In the lab, Cu2CoSnS4 (I-42m) shows a volume of 19.63 Å³/atom (diffraction).
Q: What does optB88-vdW give for copper cobalt tin sulfide (I-42m)?
A: The mean atomic volume is 19.7 Å³/atom.

When Ti4O7 (P-1) is measured, the volume is 10.56 Å³/atom (diffraction).
Q: What does vdW-DF3-opt2 give for tetratitanium heptoxide (P-1)?
A: The mean atomic volume is 10.5 Å³/atom.

Task: estimate the revTPSS result for Ni2TaAl (Fm-3m).
Answer: formation enthalpy -0.45 eV per atom

Q: What does BEEF-vdW give for ilmenite magnesium titanate?
A: The single-crystal elastic constant C33 is 251 GPa, the single-crystal elastic constant C44 is 74.4 GPa and the single-crystal elastic constant C66 is 93.3 GPa.

Q: What does G0W0@r²SCAN, plus r²SCAN's shift by spin-orbit coupling give for cesium tin(IV) iodide double perovskite (structure relaxed with r2SCAN+rVV10)?
A: The computed band-gap energy is 1.46 eV.

Task: estimate the PBEsol, at 300 K with vibrations, on the crystal relaxed again in that result for γ′-trinickel aluminide.
Answer: mean atomic volume 11.0 Å³/atom

Experimentally, RbMnF3 (Pm-3m) has a = 4.24 Å.
Task: estimate the PBE+D3 result for perovskite RbMnF3 (Pm-3m).
Answer: cell length a 4.274 angstrom

Measurements on TaPd3 (I4/mmm) find a formation enthalpy of -144.4 kJ/mol (direct synthesis calorimetry at 1473 K).
Task: estimate the RPA result for TiAl3-type TaPd3 (structure from r2SCAN relaxation).
Answer: formation enthalpy -0.52 eV per atom